Calculated properties

CsNO3 (space group P31); vdW-DF2; lattice constant a: 11.067 Å; lattice constant c: 7.835 Å [experiment: a = 10.95, c = 7.716 Å (II (trigonal), 298 K)]
Pd2HfIn (space group Fm-3m); HSEsol; volume: 17 Å³ per atom
ordered chalcopyrite ZnSnP₂; PBE+D3 (remark: the highest polar mode's); TO phonon at Γ: 354 cm⁻¹
Cs₂HgSn₃S₈ (space group P2₁2₁2₁, #19); SCAN; volume: 32 Å³ per atom [experiment: volume = 30.25 Å³/atom (293 K, diffraction)]
AlB2-type CrB₂; PBE+D3; isotropic shear modulus: 206 GPa; isotropic Young's modulus: 495 GPa; isotropic Poisson's ratio: 0.202; elastic constant C11: 644 GPa; elastic constant C12: 149 GPa; elastic constant C13: 118 GPa [experiment: shear modulus = 175 GPa (single crystal, 300 K, rectangular parallelepiped resonance), Young's modulus = 540 GPa, Poisson's ratio = 0.207 (300 K, Hill average of measured elastic constants), C11 = 583.7 GPa (single crystal, 300 K, rectangular parallelepiped resonance), C12 = 117.3 GPa (single crystal, 300 K, rectangular parallelepiped resonance), C13 = 119.7 GPa (single crystal, 300 K, rectangular parallelepiped resonance)]
Magnéli phase Ti₄O₇, after r2SCAN+U structural relaxation; HSE; calculated band gap: 1.2 eV [experiment: Ti4O7 (phase not stated): optical gap = 0.25 eV (low-temperature phase, approximate, optical absorption onset)]
Nb₂AlC MAX phase; PBE0; lattice constant a: 3.113 Å; lattice constant c: 13.799 Å [experiment: a = 3.107, c = 13.888 Å (X-ray diffraction)]
tetragonal Na3SbS4 (space group P-421c); GGA-PBE; volume: 24 Å³ per atom [experiment: volume = 23.39 Å³/atom (diffraction)]
1T-TiSe₂; optB86b-vdW; lattice constant a: 3.516 Å; lattice constant c: 6.011 Å [experiment: a = 3.535 Å (CdI2 type)]
Eu₃In₂P₄ (space group Pnnm, #58); r²SCAN+rVV10; formation energy: -1.1 eV per atom
defect chalcopyrite ZnGa₂Se₄, r2SCAN-optimized structure; r²SCAN0; calculated least direct gap: 3.46 eV [experiment: band gap = 2.2 eV (defect chalcopyrite, 298 K, approximate)]
AgInTe2 (space group I-42d), on the r2SCAN+rVV10 structure; G0W0 from r²SCAN; calculated band gap: 1.1 eV [experiment: band gap = 0.95 eV (chalcopyrite)]
MoI2 (space group Cmce); GGA-PBE (remark: it relaxed far from the starting structure); lattice constant a: 17.475 Å; lattice constant b: 12.872 Å; lattice constant c: 12.867 Å [experiment: a = 15.803, b = 12.562, c = 12.562 Å (diffraction, on the paper's own axes)]
orthorhombic CsPbBr₃ (space group Pnma, #62); vdW-DF2 (remark: it relaxed far from the starting structure); elastic constant C33: 17.0 GPa; elastic constant C44: 5.2 GPa; elastic constant C66: 6.8 GPa
ε-Cu₃Sn (space group Cmcm, #63); vdW-DF3-opt2; formation energy: 0.0 eV per atom [experiment: Cu3Sn (ε): formation enthalpy = -33 kJ/mol (298 K)]
hexagonal Pd₂Si; DFT-LDA; longitudinal speed of sound: 5.51 km/s; transverse speed of sound: 2.47 km/s; Debye temperature: 339 K [experiment: Debye temperature = 337 K (calorimetric, low-temperature specific heat)]